In2SbBi (space group P4mm) (at 1.5 GPa) was studied in optB86b-vdW, where its density of states at the Fermi energy equals 0.292 states/eV per atom.
Within DFT-PBEsol, VTaO5 (space group Cmmm) (at 3 GPa) is found to have a N(E) within ~0.4 eV of EF of 0.138 states/eV per atom.
tetragonal SrC2 (space group I4/mmm) was studied in DFT (LDA), where its calculated bandgap equals 1.54 eV.
SnTiPb2O6 (space group Fm-3m) (+2% uniaxial strain along [110]) was studied in DFT-PBE (remark: doubtful), where its direction-averaged hole mass mh (harmonic mean) equals 0.838 m_0.
ZrHfSiGeO8 (space group I-4m2) (+2.4% biaxial strain in the (001) plane) was studied in DFT (r2SCAN), where its calculated minimum vertical band gap equals 5.143 eV.
Within DFT-PBE, AlInTe3 (space group P63/mmc) (at 4 GPa) is found to have a volume strain εV of -7.645 %.
Within r2SCAN+rVV10, GeSi9 (space group R3m) is found to have a direction-averaged hole mass mh (harmonic mean) of 0.210 m_0.
hexagonal close-packed Ru (+3% biaxial strain in the (10-10) plane) was studied in DFT-PBE, where its softest optical mode frequency at q = 0 (negative if unstable) equals 166.7 1/cm.
Within DFT-PBE, SnSc3N (space group Pm-3m) is found to have a volume of 17.8 A^3/atom.
Within PBE+D3, rhombohedral CsGeCl3 is found to have a volume of 31.8 A^3/atom.
Within PET-MAD-S 1.6 (machine-learned potential), Ge2SSe3 (space group C2) is found to have a K0 of 22 GPa.
Measurements on Ag5PS4Cl2 (Amm2) find an optical gap of 2.71 eV (at room temperature, by diffuse reflectance). Within HSEsol, Ag5PS4Cl2 (space group Amm2) is found to have a calculated bandgap of 2.55 eV.
Within MACE-MPA-0 (machine-learned potential), CrTiSiN (space group R3m) (-2% biaxial strain in the (0001) plane) is found to have an energy relative to the unstrained structure of 6.518 meV/atom and a half-trace of the in-plane stress tensor (compression negative) of -4.558 GPa.
AlB5N6 (space group P-62m) was studied in PBE+D3(BJ), where its volume equals 9.7 A^3/atom.
Ba2ZrPbO6 (space group P4/mmm) was studied in PBE0@PBE, where its calculated minimum vertical band gap equals 2.968 eV.
Within DFT (LDA), Cu2AuAsS4 (space group P-42m) (remark: doubtful: it includes the strain energy of another functional's geometry) is found to have a formation enthalpy of -0.17 eV/atom.
Within rigid-ion Morse (force field), rutile TiO2 (space group P42/mnm) (+0.75% biaxial strain in the (100) plane) is found to have an energy relative to the unstrained structure of 1.492 meV/atom and a half-trace of the in-plane stress tensor (compression negative) of 3.034 GPa.
Within r2SCAN+rVV10, Mg4CdS3Se2 (space group R3m) is found to have a calculated minimum vertical band gap of 2.686 eV.
Within DFT-PBE, IrRu (space group P-6m2) (+1% biaxial strain in the (10-10) plane) is found to have a volume of 14.3 A^3/atom.
PdTiSi2 (space group Pmc21) (+1% biaxial strain in the (100) plane) was studied in PET-OMat-S (machine-learned potential), where its volume equals 15.1 A^3/atom.
Nb2TaP3 (space group Cm) (+4.5% shear strain between [001] and [010]) was studied in DFT-PBE, where its calculated bandgap equals 0.00 eV.
Within DFT-PBEsol, YCrO3 (space group Pnma) (-2% biaxial strain in the (100) plane) (remark: not the ground state) is found to have a magnetization M of 0.60 μ_B/atom.
Within PBEsol+D3, MgSrSe2 (space group R-3m) (-0.75% biaxial strain in the (0001) plane) is found to have a volume of 24.2 A^3/atom.
NiMn2 (space group P4/nmm) was studied in MACE-MPA-0 (machine-learned potential), where its K0 equals 141 GPa.